{"formula": "Al", "sg": "Fm-3m", "xc": "PBEsol", "elastic modulus C44 [GPa]": 39.47, "Poisson's ratio νH in the Hill approximation": 0.315, "isotropic aggregate VP [km s⁻¹]": 6.856, "transverse sound velocity vt of the polycrystalline aggregate [km s⁻¹]": 3.567, "Debye temperature from elastic constants [K]": 469.3, "measured": "C44 28.5 GPa (fcc), Poisson's ratio 0.35 (fcc), longitudinal speed of sound 6.42 km/s (polycrystal, 295 K), transverse speed of sound 3.08 km/s (polycrystal, 293 K), Debye temperature 428 K (low-temperature value)"}
{"formula": "Pb2ZrTiO6", "sg": "R3m", "case": "+1% biaxial strain in the (0001) plane, other dimensions held", "xc": "LDA", "remark": "doubtful", "conduction-band effective mass [m0]": 1.37}
{"formula": "RuCuAl12", "sg": "Amm2", "case": "at 5 GPa", "xc": "r2SCAN", "remark": "without LO-TO splitting", "highest phonon wavenumber at q = 0 (without LO–TO splitting) [cm^-1]": 466}
{"formula": "tetragonal perovskite SRO", "sg": "I4/mcm, #140", "xc": "PBE", "a-axis length [Å]": 5.562, "unit-cell parameter c [Å]": 8.032, "mass density [g/cc]": 6.327, "mean nearest-neighbour (NN) spacing [Å]": 2.115, "measured": "SrRuO3 (orthorhombic perovskite, Pnma): density 6518 kg/m³"}